Task: estimate the MACE-MPA-0 (machine-learned potential) result for Nb2Ni3 (Immm) (on the lattice of Nb2Pt3) (remark: without LO-TO splitting).
Answer: highest-frequency Γ mode without LO–TO splitting 144 1/cm

Q: What does PBEsol give for LaScCu2O2Te2 (P4mm, tetragonal) (in the unit cell of YScCu2O2Te2) (remark: without LO-TO splitting)?
A: The highest-frequency Γ mode without LO–TO splitting is 481 1/cm.

Task: estimate the MACE-MPA-0 (machine-learned potential) result for MnPb4 (Im-3m) (remark: without LO-TO splitting).
Answer: highest-frequency Γ mode without LO–TO splitting 119 1/cm

Q: What does HSE06+D3(BJ) give for Zr3S3Se2Te (P3m1, trigonal) (remark: without LO-TO splitting)?
A: The highest-frequency Γ mode without LO–TO splitting is 351 1/cm.

Q: What does SevenNet-0 (machine-learned potential) give for PbRuTeO6 (P312) (-1% biaxial strain in the (0001) plane) (remark: without LO-TO splitting)?
A: The highest-frequency Γ mode without LO–TO splitting is 563 1/cm.

Task: estimate the PBEsol result for ordered Ga0.2Al0.8N (Imm2, orthorhombic) (uniaxial [100] strain of +1%) (remark: without LO-TO splitting).
Answer: highest-frequency Γ mode without LO–TO splitting 776 1/cm

Q: What does PBEsol give for gallium niobate (I-4, tetragonal) (remark: without LO-TO splitting)?
A: The highest-frequency Γ mode without LO–TO splitting is 1012 1/cm.

Q: What does PBEsol give for RbKAuAs (P21/m, monoclinic) (in the unit cell of RbKAgAs) (remark: without LO-TO splitting)?
A: The highest-frequency Γ mode without LO–TO splitting is 208 1/cm.

Q: What does PBEsol give for RbIn2ClBr2 (I4/mmm, tetragonal) (in the unit cell of KIn2ClBr2) (remark: without LO-TO splitting)?
A: The highest-frequency Γ mode without LO–TO splitting is 133 1/cm.

Task: estimate the HSE06 result for SrZnAs (C2/m, monoclinic) (remark: without LO-TO splitting).
Answer: highest-frequency Γ mode without LO–TO splitting 192 1/cm

Task: estimate the PBEsol result for mercury sulfide (R3m, rhombohedral) (remark: without LO-TO splitting).
Answer: highest-frequency Γ mode without LO–TO splitting 280 1/cm
As measured, HgS (cinnabar, P3121) has a highest zone-centre phonon of 347.6 cm⁻¹ (powder, Raman spectroscopy).

Q: What does PET-OMAD-S (machine-learned potential) give for ordered Ta0.5Nb0.5Ru (P4/mmm, tetragonal) (remark: without LO-TO splitting)?
A: The highest-frequency Γ mode without LO–TO splitting is 215 1/cm.